{"formula": "Pd₂P₄S₅O₇", "sg": "P1, #1", "xc": "r2SCAN", "V/N [A^3/atom]": 16.6}
{"formula": "Ag₂HPS₄", "sg": "P1, #1", "xc": "PBEsol", "remark": "doubtful", "electron effective mass [m_e]": 0.29}
{"formula": "ZnSnBi₂", "sg": "I4̄2d, #122", "case": "uniaxial [001] strain of -0.75%", "xc": "r2SCAN", "V/N [A^3/atom]": 34.6}
{"formula": "K₂NbRuO₆", "sg": "Fm3̄m, #225", "xc": "r2SCAN", "electronic density of states near the Fermi level (within about 0.2 eV) [states/eV per atom]": 0.540}
{"formula": "Lu₂ZnTiO₆", "sg": "R3̄, #148", "xc": "B1WC", "V/N [A^3/atom]": 11.4}
{"formula": "SnVS₃Se", "sg": "P3m1, #156", "xc": "SCAN+rVV10", "V/N [A^3/atom]": 20.7}
{"formula": "LiCd₂InTe₄", "sg": "I4̄2m, #121", "xc": "optB88-vdW", "calculated band gap E_g [eV]": 0.92}
{"formula": "TaPt₂S₃Se₃", "sg": "P3m1, #156", "xc": "r2SCAN+rVV10", "electronic density of states near the Fermi level (within about 0.2 eV) [states/eV per atom]": 0.242}
{"formula": "YLuPSbO₈", "sg": "I4̄m2, #119", "case": "in the YLuPAsO₈ lattice", "xc": "HISS", "calculated band gap E_g [eV]": 6.33}
{"formula": "NiAs-type IrSn", "sg": "P6₃/mmc, #194", "case": "3 GPa", "xc": "r2SCAN", "relative change in volume ΔV/V_0 [%]": -1.685}
{"formula": "CdBeSSe", "sg": "Pmn21", "case": "+1.6% biaxial strain in the (001) plane", "xc": "r2SCAN", "largest Be–ligand distance in the first coordination shell [Å]": 2.342, "strain perpendicular to the (001) plane [%]": -1.114}
{"formula": "delafossite CuAlO2", "sg": "R-3m", "xc": "BEEF-vdW", "formation energy [eV per atom]": -2.13}
{"formula": "HgZn₃Se₂Te₂", "sg": "Cm, #8", "xc": "PBEsol", "remark": "doubtful: the gap is so narrow that the bands may be crossed or inverted", "calculated band gap E_g [eV]": 0.09}
{"formula": "HfRuIrAl", "sg": "F4̄3m, #216", "case": "uniaxial [111] strain of +2%", "xc": "LDA", "E(ε) − E(0) [meV per atom]": 5.509, "uniaxial stress σ (positive in tension) [GPa]": 5.979}
{"formula": "Sn3SSe5", "sg": "P3m1", "xc": "DSH", "calculated direct gap E_g,dir [eV]": 1.878, "experiment": "Sn3SSe5 (alloy, P-3m1): optical gap 1.41 eV (300 K, piezoreflectance)"}
{"formula": "Ti₂TaRh₃", "sg": "P4/mmm, #123", "xc": "HSEsol", "V/N [A^3/atom]": 14.5}